Computed values

rhombohedral Ba₂NI (R3̄m)
functional: HSE06 hybrid DFT
electron effective mass: 0.53 m₀

orthorhombic intermetallic NbTiMo₄ (Cmm2)
functional: r2SCAN meta-GGA
remark: without LO-TO splitting
top zone-centre optical mode: 255 cm⁻¹

tetragonal sodium scandium chloride (Na₂ScCl₅) (P4/mmm)
functional: r2SCAN+D3(BJ)-ATM+SOC
remark: doubtful
hole effective mass (harmonic mean over directions): 1.372 m₀

monoclinic CsHS (P2₁/m), (010) biaxial strain, ε = -1%
functional: PET-OMAD-S (machine-learned potential)
average volume per atom: 29 A^3/atom

trigonal Sc₃As₂Bi (P3̄m1)
functional: PBEsol+U+SOC
DOS within ~0.2 eV of E_F: 0.345 states/eV per atom

orthorhombic barium silver tin sulfide (BaAg₂SnS₄) (I222), -3.6% [010] uniaxial strain
functional: r2SCAN meta-GGA
E(ε) − E(0): 3.187 meV/atom
uniaxial stress σ (positive in tension): -1.136 GPa

orthorhombic Al₂InGaAsSb₃ (Amm2)
functional: AM05
θ_D^el: 255.3 K

BeZn3SeTe3 (Pmm2)
functional: r2SCAN+D3(BJ)
⟨ε_∞⟩: 7.332
n_∞ (orientational average): 2.708

Rh2AlSi2 (P-3m1)
functional: MACE-MPA-0 (machine-learned potential)
elastic stiffness coefficient c44: 48.02 GPa
polycrystalline Poisson's ratio ν (Hill average): 0.350
longitudinal sound speed in the polycrystalline material: 6.405 km/s
aggregate shear-wave velocity V_S: 3.075 km/s
θ_D^el: 419.2 K

orthorhombic Cd₃S₂Te (Imm2)
functional: r2SCAN meta-GGA
theoretical density: 5.167 g/cm^3
⟨d_NN⟩: 2.593 Å
unit-cell edge length a: 4.321 Å
unit-cell edge length b: 12.97 Å
unit cell dimension c: 6.068 Å
⟨d⟩ from the Cd site to its 4 NNs: 2.646 Å

rhombohedral BaSb₂B₂O₇ (R32)
functional: GGA-PBEsol
unit-cell edge length a: 5.064 Å
unit cell dimension c: 22.13 Å
theoretical density: 5.213 g/cm^3
⟨d_NN⟩: 1.666 Å

monoclinic yttrium scandium nitride (Y₅ScN₄) (C2/m)
functional: PET-OMat-S (machine-learned potential)
aggregate shear-wave velocity V_S: 3.000 km/s
θ_D^el: 382.3 K

orthorhombic intermetallic AuSn₂ (Pnnm), (010) biaxial strain, ε = +4.5%
functional: BEEF-vdW
remark: doubtful: it relaxed to a cell whose proportions differ from the given one's by over 8%
DOS within ~0.2 eV of E_F: 0.458 states/eV per atom
E(ε) − E(0): 4.417 meV/atom
average of the two in-plane principal stresses (tension taken as positive): 0.260 GPa

monoclinic InGa₃NSb₃ (Cm)
functional: r2SCAN meta-GGA
remark: without LO-TO splitting
top zone-centre optical mode: 635 cm⁻¹

Ca2SiTe4 (I-42m)
functional: GGA-PBEsol
average volume per atom: 39 A^3/atom

Heusler ScPd₂Sn
functional: r2SCAN meta-GGA
λ_ep: 0.763
electron mean free path at 300 K: 3.696 nm
measured: electron–phonon coupling constant = 0.52 (polycrystal, by McMillan's formula, inverted McMillan formula from Tc and the Debye temperature)